Computed values

compound; symmetry; functional; formation energy [eV/atom]; measured
KAuS₅; Ibam; GGA-PBE; -0.35; -
post-perovskite sodium magnesium fluoride; -; GGA-PBEsol; -3.23; NaMgF3 (Pnma): formation enthalpy = -1702 kJ/mol (powder, 298 K, precipitation calorimetry)